{"compound": "In3PBi2", "space_group": "P4/mmm, tetragonal", "method": "PET-MAD-S 1.6 (machine-learned potential)", "volume [Å³/atom]": 25.9}
{"compound": "Ga2NP", "space_group": "Pmma, orthorhombic", "method": "r2SCAN+D3(BJ)", "remark": "doubtful: the cells may differ in a second way, such as a distortion that only some of them made, so their differences needn't come from the stated change", "volume [Å³/atom]": 15.6}
{"compound": "BaSnO3", "space_group": "R-3, rhombohedral", "method": "PET-OMat-S (machine-learned potential)", "volume [Å³/atom]": 16.8, "experiment": "BaSnO3 (Pm-3m): volume = 13.87 Å³/atom (diffraction)"}
{"compound": "Sr3Mg2Ag2Bi4", "space_group": "P-3m1, trigonal", "system": "(0001) biaxial strain, ε = -2.4%", "method": "PBEsol", "volume [Å³/atom]": 29.3}
{"compound": "Ru4Rh", "space_group": "I4/m", "method": "SevenNet-l3i5 (machine-learned potential)", "volume [Å³/atom]": 14.0}
{"compound": "α-PbO2-type SnO2", "system": "uniaxial strain ∥ [001]: -1.2%", "method": "SevenNet-l3i5 (machine-learned potential)", "volume [Å³/atom]": 12.3, "experiment": "unstrained SnO2 (P42/mnm): volume = 11.92 Å³/atom (diffraction)"}
{"compound": "CGeSi3", "space_group": "C2/m, monoclinic", "system": "at p = 16 GPa", "method": "MACE-MPA-0 (machine-learned potential)", "volume [Å³/atom]": 14.2}
{"compound": "TiRhPdGa", "space_group": "F-43m, cubic", "method": "LDA", "volume [Å³/atom]": 13.9}